1. NbBrCl (P3m1): HSE06+D3(BJ) (remark: doubtful: the cells may be in different spin or electronic states, so their differences needn't come from the stated change; without LO-TO splitting) highest Γ-point phonon frequency 324 cm⁻¹
2. GdAlO₃ (R3̄c, No. 167): r2SCAN volume 10.3 A^3/atom [experiment: GdAlO3 (Pnma): volume = 10.38 Å³/atom (295 K, diffraction)]
3. AgLaY (Cmcm, No. 63), at the lattice parameters of MgLaY: PBEsol (remark: doubtful) ħω_p (directional average) 3.000 eV, direction-averaged ρλ 16.23 10⁻¹⁶ Ω m²
4. ZrTiGe2 (P2/m): PET-OMat-S (machine-learned potential) lowest zone-center optical phonon frequency (negative if imaginary) 83.23 cm⁻¹
5. CaCuSi₃ (I4mm, No. 107): r2SCAN+SOC volume 16.8 A^3/atom
6. COS (R3m, No. 160), at 1.5 GPa: HSE06+D3 calculated direct gap Eg,dir 6.077 eV
7. WMoPt₂ (Pmm2, No. 25): PBEsol electron-phonon resistivity at 300 K 20.0 μΩ·cm
8. Au3In (Pmmn), -1.5% biaxial strain in the (001) plane: PBEsol (remark: without LO-TO splitting) highest Γ-point phonon frequency 167 cm⁻¹